Simulation summary

monoclinic Al₅CoCuIrPt₂ [Pm] | revTPSS | electronic density of states near the Fermi level (within about 0.2 eV) 0.306 states/eV per atom | DOS spin polarization near EF -2.13 % | highest spin magnetic moment among all atomic sites 0.628 μB
orthorhombic FPV [Cmmm] | PW91 (remark: not the ground state) | mean atomic volume 15.0 A^3/atom
monoclinic Cd₄HgS₆Zn [Cm] | Stillinger-Weber (force field) | GH 34.81 GPa | isotropic Young's modulus in the Voigt–Reuss–Hill (VRH) scheme 88.37 GPa | VRH Poisson's ratio 0.269 | polycrystalline longitudinal elastic wave velocity vl 4.588 km/s | transverse acoustic velocity vT in polycrystalline form 2.578 km/s | Debye characteristic temperature from elastic data 296.1 K
InGaSe2 [I222], +2% biaxial strain in the (001) plane | HSE06@PBE | theoretical Eg 0.65 eV
wurtzite indium arsenide | PBEsol | mass density 5.576 g/cc | ⟨dNN⟩ 2.636 Å | lattice parameter along the a axis 4.298 Å | cell parameter along the c axis 7.063 Å | average distance from the In site to its 4 nearest neighbors 2.638 Å [experimental value: a = 4.274 Å (wurtzite); InAs (F-43m): density 5.5 g/cm³ (solid at its melting point)]
RhNiCu [I4mm], +1% biaxial strain in the (001) plane | LDA | electronic density of states near the Fermi level (within about 0.2 eV) 1.634 states/eV per atom | average electron speed at the Fermi level 2.256 10⁵ m/s | DOS spin polarization near EF -18.52 % | highest spin magnetic moment among all atomic sites 0.433 μB
GaBNAs [P3m1] | LDA | electronic density of states near the Fermi level (within about 0.2 eV) 0.224 states/eV per atom | average electron speed at the Fermi level 10.10 10⁵ m/s
CoMnNiS4 [Imma] | PBE | lattice parameter along the a axis 6.625 Å | lattice constant b 6.785 Å | cell parameter along the c axis 9.474 Å | mass density 4.692 g/cc | ⟨dNN⟩ 2.210 Å
trigonal AgAuB₂C₂ [P-3m1] | LDA | electronic density of states near the Fermi level (within about 0.2 eV) 0.246 states/eV per atom
monoclinic O₄WZr [Pc] | RPBE (remark: doubtful: it includes the strain energy of another functional's geometry) | formation enthalpy -2.27 eV/atom
tetragonal LaSSbZn [P4/nmm], (100) plane strained biaxially by -4.5%, remaining dimensions unchanged | PBE | electronic density of states near the Fermi level (within about 0.2 eV) 0.130 states/eV per atom | strain energy 29.96 meV atom⁻¹ | mean biaxial stress (tension positive) -4.650 GPa
fluorite iridium oxide | PBEsol | electronic density of states near the Fermi level (within about 0.2 eV) 0.468 states/eV per atom | average electron speed at the Fermi level 4.627 10⁵ m/s | E − E_rutile 411.9 meV atom⁻¹
tetragonal AlMg₄NbO₈ [I-4] | SevenNet-l3i5 (machine-learned potential) | formation enthalpy -2.65 eV/atom
hexagonal CoSb₆Se₂ [P-62m] | r²SCAN | mean atomic volume 25.1 A^3/atom
ZnNi3O4 [R-3m] | mBJ | magnetic moment per atom 0.00 μ_B/atom
orthorhombic Si₄TaTi [F222], at p = 16 GPa | r²SCAN | theoretical Eg 0.00 eV
monoclinic Al₃InN₄ [Pm], +4.5% (001) biaxial strain | HSE06@PBE | theoretical minimum vertical band gap 2.881 eV
Al3AsSb2 [P3m1], -1.5% biaxial strain in the (11-20) plane | LDA | lowest ω_opt(Γ) (< 0 if imaginary) 45.51 cm-1
rhombohedral Cr₃O₆Ti [R3] | r²SCAN (remark: doubtful) | electronic density of states near the Fermi level (within about 0.2 eV) 0.321 states/eV per atom | DOS spin polarization near EF -98.98 % | highest spin magnetic moment among all atomic sites 2.926 μB
orthorhombic LaLiMn₂O₆ [Pmc2₁] | PBE+U | formation enthalpy -2.40 eV/atom
orthorhombic CuInO₆Sn₂ [Pmm2], +2.4% [001] uniaxial strain, lateral dimensions fixed | HSE03 | theoretical Eg 0.00 eV
tetragonal N₂NbTa [P4/mmm] | PET-MAD-S 1.6 (machine-learned potential) | GH 74.41 GPa | isotropic Young's modulus in the Voigt–Reuss–Hill (VRH) scheme 204.4 GPa | C11 373.0 GPa | C12 320.9 GPa | C13 110.6 GPa | C33 588.7 GPa
CoPt2Ni [Cmmm], +2% biaxial strain in the (010) plane | LDA | magnetic moment per atom 0.82 μ_B/atom
rhombohedral FeGaO₃ [R-3], -4.5% [1-100] uniaxial strain, lateral dimensions fixed | PBEsol (remark: doubtful) | theoretical minimum vertical band gap 0.653 eV [experimental value: FeGaO3 (rhombohedral, R3c): band gap 2.26 eV (film, nanostructure, UV-vis absorption)]
rhombohedral Br₂MgP₂Y₂ [R3m] | AM05 | effective mass of electrons 0.39 m₀
tetragonal CdO₂Sn [P4mm], at p = 2 GPa | rev-vdW-DF2 | lowest ω_opt(Γ) (< 0 if imaginary) 112.1 cm-1
InGaNSb [Pmm2] | PBEsol | electronic density of states near the Fermi level (within about 0.2 eV) 0.291 states/eV per atom | average electron speed at the Fermi level 7.401 10⁵ m/s
trigonal Bi₃Ga₂In [P-3m1] | PBEsol | electronic density of states near the Fermi level (within about 0.2 eV) 0.500 states/eV per atom
α-ZrSi [Pnma], +1.5% biaxial strain in the (001) plane | r²SCAN | mean atomic volume 18.1 A^3/atom [experimental value: unstrained ZrSi (Pnma): volume 17.41 Å³/atom (diffraction)]
trigonal AlInN₂ [P3m1], at p = 6 GPa | PBE (remark: without LO-TO splitting) | top zone-centre optical mode 728 cm-1
Cu₂WS₄ (copper tungsten sulfide), two-dimensional structure, in-plane εxx = εyy = +1% | r²SCAN | ⟨dNN⟩ 2.258 Å | thickness d from the bottommost to the topmost atom 2.555 Å | smallest first-neighbour distance of tungsten 2.233 Å | largest W–ligand distance in the first coordination shell 2.233 Å
rock-salt YS [Fm-3m] | LDA | electronic density of states near the Fermi level (within about 0.2 eV) 0.434 states/eV per atom | average electron speed at the Fermi level 9.169 10⁵ m/s